formula; symmetry; method; result; experiment
KLuW2O8; C2/c; SCAN; ΔEf -2.75 eV atom⁻¹; -
alpha-rhodium sesquioxide; -; RPBE; calculated minimum direct energy gap 0.80 eV; Rh2O3 (III, Pbca): band gap 1.2 eV
rutile-type manganese difluoride; -; optB86b-vdW; V/N 13.1 Å³ per atom; volume 13.10 Å³/atom (diffraction)
chalcopyrite copper gallium disulfide; -; OFR2; V/N 18.4 Å³ per atom; volume 18.72 Å³/atom (diffraction)
thenardite-type cadmium orthosilicate; -; vdW-DF2; calculated bandgap energy 1.31 eV; -
alpha-tungsten(VI) chloride; -; r²SCAN+rVV10, corrected for spin-orbit coupling; ΔEf -1.11 eV atom⁻¹; formation enthalpy -602.5 kJ/mol (298 K)
cesium silver vanadium sulfide Cs2AgVS4; Fddd; HSEsol; calculated minimum direct energy gap 2.63 eV; -
wurtzite zinc(II) sulfide; -; vdW-DF2; "isotropic shear modulus 29.7 GPa; polycrystalline elastic modulus E 76.0 GPa; isotropic transverse contraction ratio 0.282; C11 100 GPa; C12 42.3 GPa; C13 29.9 GPa"; shear modulus 33.3 GPa (single crystal), Young's modulus 87.3 GPa (single crystal), Poisson's ratio 0.31 (single crystal), C11 124 GPa (single crystal, ultrasonic), C12 66.3 GPa, C13 46 GPa (single crystal, ultrasonic)
weissbergite (TlSbS2); P-1; MS2; "lattice constant a 6.186 angstrom; length of lattice vector b 6.356 angstrom; lattice parameter c 11.799 angstrom; α 101.42 degrees; β angle 97.12 degrees; γ 104.30 degrees"; a = 6.123, b = 6.293, c = 11.838 Å (on the paper's own axes)
Heusler Ni2MnSn; Fm-3m; B3LYP; net magnetic moment μ 1.08 Bohr magnetons per atom; saturation moment per atom 1 μB (L2_1 Heusler, 3 K, SQUID M(H) extrapolated from 7 T)
cubic Laves phase Ir2Gd; -; RPBE; ΔEf -0.77 eV atom⁻¹; formation enthalpy -210 kJ/mol (powder, direct synthesis calorimetry)
defect stannite In2HgTe4; -; HSE06, corrected for spin-orbit coupling; ΔEf -0.42 eV atom⁻¹; -